monoclinic VF₅ (space group Cc), under 1 GPa pressure by HSE06+D3(BJ) => computed direct gap Eg,dir 5.451 eV
monoclinic SnBr₂I₂ (space group C2/c) by revPBE0 => computed bandgap energy 3.8 eV
tetragonal InScN₂ (space group I-42d) by PET-MAD-S 1.6+D3(BJ) (machine-learned potential) => lowest zone-centre optic mode frequency (negative when imaginary) 139.0 cm^-1
beta-SiC, +0.5% isotropic strain within the (110) plane by r²SCAN => average volume per atom 10 Å³ per atom [experiment: unstrained SiC (F-43m): volume = 10.35 Å³/atom (diffraction)]
rhombohedral RbCd₂BO₃Br₂ (space group R32) by r²SCAN => computed bandgap energy 3.0 eV
Zr2N (space group P-3m1) by SCAN (remark: doubtful: it includes the strain energy of another functional's geometry) => formation energy from the elements -1.4 eV per atom
orthorhombic Ge₂As₂O (space group Cmc2₁) by r²SCAN0+SOC => computed direct gap Eg,dir 2.563 eV
tetragonal RbLiBr₂ (space group P4/nmm) by LDA (remark: doubtful: the cell is unstable against strain in DFT) => elastic stiffness c11 23.34 GPa, elastic stiffness c12 40.04 GPa, elastic stiffness c13 6.66 GPa, elastic stiffness c33 44.33 GPa, elastic stiffness c44 3.59 GPa
tetragonal LaZn₂Al₂ (space group P4/mmm) by r²SCAN => lowest zone-centre optic mode frequency (negative when imaginary) 128.0 cm^-1, basal-plane ρe-ph at 300 K 14.66 μΩ cm, c-axis resistivity due to electron-phonon scattering at 300 K 19.59 μΩ cm, electron-phonon coupling constant λ 0.265, electron mean free path at 300 K 13.74 nm
Cd2Hg2STe3 (space group R3m) by Stillinger-Weber (force field) => lowest zone-centre optic mode frequency (negative when imaginary) 30.54 cm^-1
monoclinic Mg₂C₃ (space group C2/m), [001] axis strained uniaxially by +1.2% by r²SCAN => energy relative to the unstrained structure 0.384 meV atom⁻¹, longitudinal stress in uniaxial tension (+) or compression (−) 0.935 GPa
TaNbP2 (space group Pmm2), +1.5% biaxial strain in the (010) plane, other dimensions held by PBEsol => lowest zone-centre optic mode frequency (negative when imaginary) 81.60 cm^-1
MgGa2SiN4 (space group I-42m), -1.5% biaxial strain in the (001) plane by r²SCAN0 => computed direct gap Eg,dir 5.532 eV
cubic InNbO₄ (space group F-43m) by r²SCAN+D3(BJ) => formation energy from the elements -2.2 eV per atom
tetragonal BeSe (space group P4₂/mnm), [001] axis strained uniaxially by -2% by SCAN => energy relative to the unstrained structure 3.453 meV atom⁻¹, longitudinal stress in uniaxial tension (+) or compression (−) -3.095 GPa
Be4TeS3 (space group Pm) by r²SCANh => computed bandgap energy 2.6 eV
BaAu2SiS3Se (space group P1) by HSEsol => computed bandgap energy 1.7 eV
tetragonal RbBaAs (space group P4/nmm) by PBEsol => average volume per atom 42 Å³ per atom
MoVS3Te (space group P3m1) by rVV10+SOC => net magnetization 0.1 μB/atom
tetragonal LiAgAl₂Te₄ (space group I-4) by PBEsol => Debye temperature from elastic constants 190.8 K
monoclinic ZrSn₂S₂Se₄ (space group C2/m), under 1 GPa pressure by HSE06+D3(BJ) => average volume per atom 23 Å³ per atom
PbGe3 (space group I-42d) by PBEsol => average volume per atom 27 Å³ per atom
cubic Ba₂HfPtO₆ (space group Fm-3m) by PBEsol => εs 20
half-Heusler HfCoBi by PBEsol => hole eff. mass (directional harmonic avg.) 0.394 m₀, G_VRH 72.23 GPa, E_VRH 184.4 GPa, elastic stiffness c11 264.2 GPa, elastic stiffness c12 74.57 GPa
W2TiCr3 (space group Amm2) by HSEsol => D(E) averaged from about 0.2 eV below to about 0.2 eV above EF 0.394 states/eV per atom
Ba2Sc2P2N (space group I4/mmm) by PBEsol => formation energy from the elements -1.4 eV per atom
orthorhombic K₂PtSb₂ (space group Cmcm) by HSE06 => computed direct gap Eg,dir 1.116 eV
tetragonal LaLuS₂ (space group P4/mmm) by HSE06 => lowest zone-centre optic mode frequency (negative when imaginary) 77.81 cm^-1
tetragonal TaNb₇ (space group P4/mmm), with the lattice vectors of TaW₇ by PBEsol => lowest zone-centre optic mode frequency (negative when imaginary) 107.7 cm^-1
LaYRu2Si2 (space group P4mm) by PBEsol => lowest zone-centre optic mode frequency (negative when imaginary) 110.9 cm^-1, basal-plane ρe-ph at 300 K 79.26 μΩ cm, c-axis resistivity due to electron-phonon scattering at 300 K 46.01 μΩ cm, electron-phonon coupling constant λ 0.429, electron mean free path at 300 K 2.910 nm
rhombohedral CsSbCl₆ (space group R-3), -1.2% isotropic strain within the (0001) plane by mBEEF => computed bandgap energy 2.5 eV
tetragonal CaRu₂SiP (space group I4mm) by PBEsol => D(E) averaged from about 0.2 eV below to about 0.2 eV above EF 0.523 states/eV per atom, G_VRH 84.19 GPa, E_VRH 209.4 GPa, elastic stiffness c11 273.2 GPa, elastic stiffness c12 110.2 GPa, elastic stiffness c13 79.47 GPa